Computed values

* Na13Ca2U2P3 (space group R-3m, No. 166), compare: mixture: RPBE GGA-RPBE atomic volume 36.13 A^3/atom, RPBE enthalpy of formation ΔH_f at 0 K -0.320 eV/atom, highest RPBE on-site magnetic moment 1.87 Bohr magnetons
* AuTeBr8 (space group P-1, No. 2), compare: elements: RPBE GGA-RPBE atomic volume 55.95 A^3/atom, RPBE enthalpy of formation ΔH_f at 0 K -0.294 eV/atom; vs expt.: volume 33.77 Å³/atom (diffraction)
* Mn11SiO24 (space group P2), compare: mixture: RPBE GGA-RPBE atomic volume 9.41 A^3/atom, RPBE enthalpy of formation ΔH_f at 0 K -1.568 eV/atom, highest RPBE on-site magnetic moment 2.36 Bohr magnetons
* lithium hydroxide (space group P4/nmm, No. 129), compare: structure: RPBE GGA-RPBE atomic volume 11.91 A^3/atom, RPBE enthalpy of formation ΔH_f at 0 K -1.469 eV/atom; vs expt.: volume 9.08 Å³/atom (diffraction), formation enthalpy -487.23 kJ/mol, or -1.6833 eV/atom (298 K)
* aluminum phosphate (space group Fddd, No. 70), compare: structure: RPBE GGA-RPBE atomic volume 21.86 A^3/atom, RPBE enthalpy of formation ΔH_f at 0 K -2.487 eV/atom; vs expt.: AlPO4 (P3221): volume 12.88 Å³/atom (298 K, diffraction); AlPO4 (berlinite, P3121): formation enthalpy -2.9942 eV/atom (298.15 K)
* Hf3Co4NiB2 (space group P4/mbm, No. 127), compare: elements: RPBE GGA-RPBE atomic volume 12.60 A^3/atom, RPBE enthalpy of formation ΔH_f at 0 K -0.502 eV/atom, highest RPBE on-site magnetic moment 0.00 Bohr magnetons
* Al17Mo4S32 (space group R3m), compare: mixture: RPBE GGA-RPBE atomic volume 19.11 A^3/atom, RPBE enthalpy of formation ΔH_f at 0 K -0.924 eV/atom, highest RPBE on-site magnetic moment 0.15 Bohr magnetons
* LiLuGe2O6 (space group P-31c, No. 163), compare: mixture: RPBE GGA-RPBE atomic volume 10.76 A^3/atom, RPBE enthalpy of formation ΔH_f at 0 K -2.005 eV/atom
* YFeI (space group P63/mmc, No. 194), compare: elements: RPBE GGA-RPBE atomic volume 31.89 A^3/atom, RPBE enthalpy of formation ΔH_f at 0 K -0.691 eV/atom, highest RPBE on-site magnetic moment 1.58 Bohr magnetons
* MgNb2N4 (space group Cc), compare: mixture: RPBE GGA-RPBE atomic volume 12.85 A^3/atom, RPBE enthalpy of formation ΔH_f at 0 K -0.769 eV/atom
* Ba2BiTaO6 (space group R-3), compare: mixture: RPBE GGA-RPBE atomic volume 16.56 A^3/atom, RPBE enthalpy of formation ΔH_f at 0 K -2.367 eV/atom
* Fe3As2P4 (space group Pnnm, No. 58), compare: mixture: RPBE GGA-RPBE atomic volume 13.81 A^3/atom, RPBE enthalpy of formation ΔH_f at 0 K -0.341 eV/atom
* Cu2MnO4 (space group Imma), compare: mixture: RPBE GGA-RPBE atomic volume 10.71 A^3/atom, RPBE enthalpy of formation ΔH_f at 0 K -0.895 eV/atom, highest RPBE on-site magnetic moment 2.47 Bohr magnetons
* cubic perovskite cesium zinc trifluoride, compare: structure: RPBE GGA-RPBE atomic volume 16.83 A^3/atom, RPBE enthalpy of formation ΔH_f at 0 K -2.339 eV/atom
* Mg5PbBi2 (space group P-3m1), compare: mixture: RPBE GGA-RPBE atomic volume 29.85 A^3/atom, RPBE enthalpy of formation ΔH_f at 0 K -0.128 eV/atom
* cubic barium yttrium tantalate, compare: mixture: RPBE GGA-RPBE atomic volume 15.81 A^3/atom, RPBE enthalpy of formation ΔH_f at 0 K -2.994 eV/atom